Simulation summary

wurtzite AlN (space group P63mc), -2% biaxial strain in the (0001) plane; PBEsol on HSE06 bands with spin–orbit coupling; one-third of the trace of the electron mobility tensor at room temperature: 783.8 cm²/Vs; μn (∥ strain plane, avg., 300 K): 844.6 cm²/Vs; electron mobility μe normal to the strain plane at room temperature: 662.0 cm²/Vs; vs lab value: unstrained AlN (P63mc): electron mobility 426 cm²/(V s)
zinc-blende AlAs (space group F-43m), -1.5% uniaxial strain along [110]; PBEsol on HSE06 bands with spin–orbit coupling; one-third of the trace of the electron mobility tensor at room temperature: 489.8 cm²/Vs; μn (∥ stress, 300 K): 422.3 cm²/Vs; electron mobility μe at room temperature averaged over directions normal to the stress axis: 523.6 cm²/Vs; orientation-averaged mobility of holes at room temperature: 323.4 cm²/Vs; longitudinal hole mobility μh (along the stress, T = 300 K): 650.5 cm²/Vs; mean transverse hole mobility μh (⊥ loading axis, T = 300 K): 159.9 cm²/Vs; vs lab value: unstrained AlAs (cubic, F-43m): electron mobility 180 cm²/(V s) (300 K); unstrained AlAs (zincblende, F-43m): hole mobility 0.02 m²/(V s) (298 K)
Na2Te (space group Fm-3m), -1.6% uniaxial strain along [110]; PBEsol on HSE06 bands with spin–orbit coupling; one-third of the trace of the electron mobility tensor at room temperature: 133.5 cm²/Vs; μn (∥ stress, 300 K): 133.4 cm²/Vs; electron mobility μe at room temperature averaged over directions normal to the stress axis: 133.5 cm²/Vs
AlSb (space group F-43m), -3% uniaxial strain along [110]; PBEsol on HSE06 bands with spin–orbit coupling; one-third of the trace of the electron mobility tensor at room temperature: 403.2 cm²/Vs; μn (∥ stress, 300 K): 329.8 cm²/Vs; electron mobility μe at room temperature averaged over directions normal to the stress axis: 439.8 cm²/Vs; orientation-averaged mobility of holes at room temperature: 1048 cm²/Vs; longitudinal hole mobility μh (along the stress, T = 300 K): 2006 cm²/Vs; mean transverse hole mobility μh (⊥ loading axis, T = 300 K): 569.6 cm²/Vs; vs lab value: unstrained AlSb (F-43m): electron mobility 200 cm²/(V s) (295 K, Hall mobility); unstrained AlSb (zincblende, F-43m): hole mobility 400 cm²/(V s) (300 K)
MgGeN2 (space group R3m), -1.5% biaxial strain in the (0001) plane; PBEsol on HSE06 bands with spin–orbit coupling; one-third of the trace of the electron mobility tensor at room temperature: 838.8 cm²/Vs; μn (∥ strain plane, avg., 300 K): 919.1 cm²/Vs; electron mobility μe normal to the strain plane at room temperature: 678.2 cm²/Vs
3C-SiC (space group F-43m), at 10 GPa; PBEsol on HSE06 bands with spin–orbit coupling; one-third of the trace of the electron mobility tensor at room temperature: 2195 cm²/Vs; orientation-averaged mobility of holes at room temperature: 155.8 cm²/Vs; vs lab value: SiC (3C, F-43m) at ambient pressure: electron mobility 1000 cm²/(V s) (300 K, Hall mobility), hole mobility 40 cm²/(V s) (300 K, maximum)
antifluorite Be₂C, (001) plane strained biaxially by -1.6%; PBEsol on HSE06 bands with spin–orbit coupling; one-third of the trace of the electron mobility tensor at room temperature: 2617 cm²/Vs; μn (∥ strain plane, avg., 300 K): 2266 cm²/Vs; electron mobility μe normal to the strain plane at room temperature: 3319 cm²/Vs; orientation-averaged mobility of holes at room temperature: 1241 cm²/Vs; average hole mobility in the strained plane at room temperature: 1076 cm²/Vs; out-of-plane hole mobility at room temperature (normal to the strain plane): 1572 cm²/Vs
cubic InP (space group F4̄3m, no. 216), (001) plane strained biaxially by -1%; PBEsol on HSE06 bands with spin–orbit coupling; one-third of the trace of the electron mobility tensor at room temperature: 3693 cm²/Vs; μn (∥ strain plane, avg., 300 K): 3709 cm²/Vs; electron mobility μe normal to the strain plane at room temperature: 3662 cm²/Vs; orientation-averaged mobility of holes at room temperature: 220.0 cm²/Vs; average hole mobility in the strained plane at room temperature: 234.7 cm²/Vs; out-of-plane hole mobility at room temperature (normal to the strain plane): 190.5 cm²/Vs; vs lab value: unstrained InP (F-43m): electron mobility 5400 cm²/(V s) (300 K, handbook's upper value for pure samples), hole mobility 150 cm²/(V s) (295 K)
zinc-blende SZn, at a pressure of 2.5 GPa; PBEsol on HSE06 bands with spin–orbit coupling; one-third of the trace of the electron mobility tensor at room temperature: 478.8 cm²/Vs; orientation-averaged mobility of holes at room temperature: 54.54 cm²/Vs; vs lab value: SZn (zincblende, F-43m) at ambient pressure: electron mobility 0.014 m²/(V s), or 140 cm²/(V s) (293 K); SZn (β, zincblende, F-43m) at ambient pressure: hole mobility 10 cm²/(V s)
AgAlS2 (space group P3m1), +0.75% uniaxial strain along [0001]; PBEsol on HSE06 bands with spin–orbit coupling; one-third of the trace of the electron mobility tensor at room temperature: 56.86 cm²/Vs; μn (∥ stress, 300 K): 41.47 cm²/Vs; electron mobility μe at room temperature averaged over directions normal to the stress axis: 64.56 cm²/Vs; orientation-averaged mobility of holes at room temperature: 11.41 cm²/Vs; longitudinal hole mobility μh (along the stress, T = 300 K): 9.076 cm²/Vs; mean transverse hole mobility μh (⊥ loading axis, T = 300 K): 12.57 cm²/Vs
ordered AlAs₀.₅Sb₀.₅ (space group P4̄m2, no. 115); PBEsol on HSE06 bands with spin–orbit coupling; one-third of the trace of the electron mobility tensor at room temperature: 1449 cm²/Vs; mobility of electrons within the basal plane at room temperature: 1467 cm²/Vs; electron mobility along the c axis at room temperature: 1412 cm²/Vs; μn (∥ strain plane, avg., 300 K): 1467 cm²/Vs; electron mobility μe normal to the strain plane at room temperature: 1412 cm²/Vs
ordered Mg₀.₇₅Zn₀.₂₅O (space group P4/mmm, no. 123); PBEsol on HSE06 bands with spin–orbit coupling; one-third of the trace of the electron mobility tensor at room temperature: 243.9 cm²/Vs; mobility of electrons within the basal plane at room temperature: 251.9 cm²/Vs; electron mobility along the c axis at room temperature: 227.9 cm²/Vs; μn (∥ strain plane, avg., 300 K): 251.9 cm²/Vs; electron mobility μe normal to the strain plane at room temperature: 227.9 cm²/Vs
BN (space group F4̄3m, no. 216); PBEsol on HSE06 bands with spin–orbit coupling; one-third of the trace of the electron mobility tensor at room temperature: 1146 cm²/Vs; μn (∥ stress, 300 K): 1146 cm²/Vs; electron mobility μe at room temperature averaged over directions normal to the stress axis: 1146 cm²/Vs; orientation-averaged mobility of holes at room temperature: 345.6 cm²/Vs; longitudinal hole mobility μh (along the stress, T = 300 K): 345.6 cm²/Vs; mean transverse hole mobility μh (⊥ loading axis, T = 300 K): 345.6 cm²/Vs; vs lab value: electron mobility 200 cm²/(V s) (cubic, 300 K), hole mobility 500 cm²/(V s) (cubic, 300 K)
zinc-blende CdTe (space group F-43m), +0.5% biaxial strain in the (001) plane; PBEsol on HSE06 bands with spin–orbit coupling; one-third of the trace of the electron mobility tensor at room temperature: 1292 cm²/Vs; μn (∥ strain plane, avg., 300 K): 1290 cm²/Vs; electron mobility μe normal to the strain plane at room temperature: 1295 cm²/Vs; orientation-averaged mobility of holes at room temperature: 101.8 cm²/Vs; average hole mobility in the strained plane at room temperature: 97.58 cm²/Vs; out-of-plane hole mobility at room temperature (normal to the strain plane): 110.1 cm²/Vs; vs lab value: CdTe (F-43m): hole mobility 100 cm²/(V s) (300 K, undoped); unstrained CdTe (zincblende, F-43m): electron mobility 1000 cm²/(V s) (300 K)
AlBN₂ (space group P3m1, no. 156), -0.75% strain applied along the [11̄00] axis; PBEsol on HSE06 bands with spin–orbit coupling; one-third of the trace of the electron mobility tensor at room temperature: 138.7 cm²/Vs; μn (∥ stress, 300 K): 101.7 cm²/Vs; electron mobility μe at room temperature averaged over directions normal to the stress axis: 157.3 cm²/Vs
rutile GeO2 (space group P42/mnm); PBEsol on HSE06 bands with spin–orbit coupling; one-third of the trace of the electron mobility tensor at room temperature: 397.3 cm²/Vs; mobility of electrons within the basal plane at room temperature: 349.6 cm²/Vs; electron mobility along the c axis at room temperature: 492.9 cm²/Vs; μn (∥ strain plane, avg., 300 K): 349.6 cm²/Vs; electron mobility μe normal to the strain plane at room temperature: 492.9 cm²/Vs
BiRbS₂ (space group R3̄m, no. 166); PBEsol on HSE06 bands with spin–orbit coupling; one-third of the trace of the electron mobility tensor at room temperature: 67.49 cm²/Vs; mobility of electrons within the basal plane at room temperature: 90.47 cm²/Vs; electron mobility along the c axis at room temperature: 21.54 cm²/Vs
ZnSiN2 (space group R3m), -4.5% biaxial strain in the (0001) plane; PBEsol on HSE06 bands with spin–orbit coupling (remark: doubtful); one-third of the trace of the electron mobility tensor at room temperature: 287.8 cm²/Vs; μn (∥ strain plane, avg., 300 K): 302.4 cm²/Vs; electron mobility μe normal to the strain plane at room temperature: 258.7 cm²/Vs; orientation-averaged mobility of holes at room temperature: 39.70 cm²/Vs; average hole mobility in the strained plane at room temperature: 55.63 cm²/Vs; out-of-plane hole mobility at room temperature (normal to the strain plane): 7.845 cm²/Vs
HgNa₂O₂ (space group I4/mmm, no. 139), (001) plane strained biaxially by -4.5%; PBEsol on HSE06 bands with spin–orbit coupling; one-third of the trace of the electron mobility tensor at room temperature: 26.49 cm²/Vs; μn (∥ strain plane, avg., 300 K): 39.08 cm²/Vs; electron mobility μe normal to the strain plane at room temperature: 1.301 cm²/Vs
NaBiS2 (space group R-3m); PBEsol on HSE06 bands with spin–orbit coupling; one-third of the trace of the electron mobility tensor at room temperature: 73.43 cm²/Vs; mobility of electrons within the basal plane at room temperature: 98.82 cm²/Vs; electron mobility along the c axis at room temperature: 22.66 cm²/Vs
RbYS2 (space group R-3m), -2% biaxial strain in the (0001) plane; PBEsol on HSE06 bands with spin–orbit coupling; one-third of the trace of the electron mobility tensor at room temperature: 40.16 cm²/Vs; μn (∥ strain plane, avg., 300 K): 44.43 cm²/Vs; electron mobility μe normal to the strain plane at room temperature: 31.60 cm²/Vs
rock-salt CaS (space group Fm3̄m, no. 225), at a pressure of 4 GPa; PBEsol on HSE06 bands with spin–orbit coupling; one-third of the trace of the electron mobility tensor at room temperature: 105.2 cm²/Vs; orientation-averaged mobility of holes at room temperature: 48.11 cm²/Vs
AsB₂Sb (space group R3m, no. 160); PBEsol on HSE06 bands with spin–orbit coupling; one-third of the trace of the electron mobility tensor at room temperature: 681.6 cm²/Vs; mobility of electrons within the basal plane at room temperature: 685.2 cm²/Vs; electron mobility along the c axis at room temperature: 674.3 cm²/Vs; μn (∥ stress, 300 K): 674.3 cm²/Vs; electron mobility μe at room temperature averaged over directions normal to the stress axis: 685.2 cm²/Vs; orientation-averaged mobility of holes at room temperature: 3130 cm²/Vs
zinc-blende BP, (001) plane strained biaxially by +1.5%; PBEsol on HSE06 bands with spin–orbit coupling; one-third of the trace of the electron mobility tensor at room temperature: 2087 cm²/Vs; μn (∥ strain plane, avg., 300 K): 2922 cm²/Vs; electron mobility μe normal to the strain plane at room temperature: 415.8 cm²/Vs; orientation-averaged mobility of holes at room temperature: 4529 cm²/Vs; average hole mobility in the strained plane at room temperature: 5077 cm²/Vs; out-of-plane hole mobility at room temperature (normal to the strain plane): 3431 cm²/Vs; vs lab value: unstrained BP (sphalerite, low-temperature, F-43m): hole mobility 70 cm²/(V s) (298 K); unstrained BP (zincblende, F-43m): electron mobility 120 cm²/(V s)
sphalerite TeZn, (001) plane strained biaxially by -0.5%; PBEsol on HSE06 bands with spin–orbit coupling; one-third of the trace of the electron mobility tensor at room temperature: 1432 cm²/Vs; μn (∥ strain plane, avg., 300 K): 1430 cm²/Vs; electron mobility μe normal to the strain plane at room temperature: 1436 cm²/Vs; orientation-averaged mobility of holes at room temperature: 176.5 cm²/Vs; average hole mobility in the strained plane at room temperature: 181.8 cm²/Vs; out-of-plane hole mobility at room temperature (normal to the strain plane): 165.8 cm²/Vs; vs lab value: unstrained TeZn (F-43m): hole mobility 100 cm²/(V s) (298 K); unstrained TeZn (sphalerite, F-43m): electron mobility 340 cm²/(V s) (298 K)
AlB₂N₃ (space group I4̄m2, no. 119), (001) plane strained biaxially by +0.8%; PBEsol on HSE06 bands with spin–orbit coupling; one-third of the trace of the electron mobility tensor at room temperature: 544.8 cm²/Vs; μn (∥ strain plane, avg., 300 K): 561.5 cm²/Vs; electron mobility μe normal to the strain plane at room temperature: 511.4 cm²/Vs; orientation-averaged mobility of holes at room temperature: 75.54 cm²/Vs; average hole mobility in the strained plane at room temperature: 80.16 cm²/Vs; out-of-plane hole mobility at room temperature (normal to the strain plane): 66.29 cm²/Vs
GaInN₃Sc (space group P3m1, no. 156), (0001) plane strained biaxially by +0.75%; PBEsol on HSE06 bands with spin–orbit coupling; one-third of the trace of the electron mobility tensor at room temperature: 418.1 cm²/Vs; μn (∥ strain plane, avg., 300 K): 401.3 cm²/Vs; electron mobility μe normal to the strain plane at room temperature: 451.8 cm²/Vs; orientation-averaged mobility of holes at room temperature: 73.95 cm²/Vs; average hole mobility in the strained plane at room temperature: 60.62 cm²/Vs; out-of-plane hole mobility at room temperature (normal to the strain plane): 100.6 cm²/Vs
rock-salt BaTe (space group Fm3̄m, no. 225); PBEsol on HSE06 bands with spin–orbit coupling; one-third of the trace of the electron mobility tensor at room temperature: 56.42 cm²/Vs; μn (∥ strain plane, avg., 300 K): 56.42 cm²/Vs; electron mobility μe normal to the strain plane at room temperature: 56.42 cm²/Vs; orientation-averaged mobility of holes at room temperature: 39.40 cm²/Vs; average hole mobility in the strained plane at room temperature: 39.40 cm²/Vs; out-of-plane hole mobility at room temperature (normal to the strain plane): 39.40 cm²/Vs
berndtite (S₂Sn) (space group P3̄m1, no. 164), (0001) plane strained biaxially by -0.8%; PBEsol on HSE06 bands with spin–orbit coupling; one-third of the trace of the electron mobility tensor at room temperature: 73.01 cm²/Vs; μn (∥ strain plane, avg., 300 K): 79.22 cm²/Vs; electron mobility μe normal to the strain plane at room temperature: 60.60 cm²/Vs; orientation-averaged mobility of holes at room temperature: 12.43 cm²/Vs; average hole mobility in the strained plane at room temperature: 6.349 cm²/Vs; out-of-plane hole mobility at room temperature (normal to the strain plane): 24.59 cm²/Vs; vs lab value: unstrained S2Sn (P-3m1): electron mobility 50 cm²/(V s) (single crystal)
SnGeO4 (space group I-4m2); PBEsol on HSE06 bands with spin–orbit coupling; one-third of the trace of the electron mobility tensor at room temperature: 235.6 cm²/Vs; mobility of electrons within the basal plane at room temperature: 224.5 cm²/Vs; electron mobility along the c axis at room temperature: 257.8 cm²/Vs; μn (∥ strain plane, avg., 300 K): 241.2 cm²/Vs; electron mobility μe normal to the strain plane at room temperature: 224.5 cm²/Vs
wurtzite GaN (space group P63mc); PBEsol on HSE06 bands with spin–orbit coupling; one-third of the trace of the electron mobility tensor at room temperature: 1617 cm²/Vs; mobility of electrons within the basal plane at room temperature: 1670 cm²/Vs; electron mobility along the c axis at room temperature: 1510 cm²/Vs; orientation-averaged mobility of holes at room temperature: 59.71 cm²/Vs; basal-plane hole mobility at room temperature: 64.87 cm²/Vs; hole mobility along the c axis at room temperature: 49.40 cm²/Vs; vs lab value: electron mobility 1000 cm²/(V s) (bulk), electron mobility 900 cm²/(V s) (2H, 1e+16 carriers per cm³, 300 K, n-type, donor doping 1e16 cm-3), electron mobility 1250 cm²/(V s) (wurtzite, 298 K), hole mobility 30 cm²/(V s) (wurtzite, 300 K), hole mobility 30 cm²/(V s) (wurtzite, highest value)
InN₃Sc₂ (space group I4/mmm, no. 139), +1.2% strain applied along the [001] axis; PBEsol on HSE06 bands with spin–orbit coupling; one-third of the trace of the electron mobility tensor at room temperature: 298.2 cm²/Vs; μn (∥ stress, 300 K): 0.207 cm²/Vs; electron mobility μe at room temperature averaged over directions normal to the stress axis: 447.2 cm²/Vs; longitudinal hole mobility μh (along the stress, T = 300 K): 0.912 cm²/Vs